Simulation summary

Compound	Space group	Case	Method	Volume in PBEsol [Å³ per atom]	Formation energy in PBEsol [eV per atom]	observed
LaZn<sub>2</sub>Al<sub>2</sub>	I4/mmm	compare: elements	GGA-PBEsol	19.28	-0.454	volume = 20.29 Å³/atom (diffraction)
Sc<sub>3</sub>SeS<sub>2</sub>	Immm	compare: mixture	GGA-PBEsol	17.91	-1.893	-
alpha-trizinc diphosphate	-	compare: elements	GGA-PBEsol	13.06	-1.987	volume = 12.80 Å³/atom (diffraction); Zn3(PO4)2 (phase not stated): formation enthalpy = -2892 kJ/mol (298 K)
In3Se4	R-3m	compare: mixture	GGA-PBEsol	24.91	-0.499	-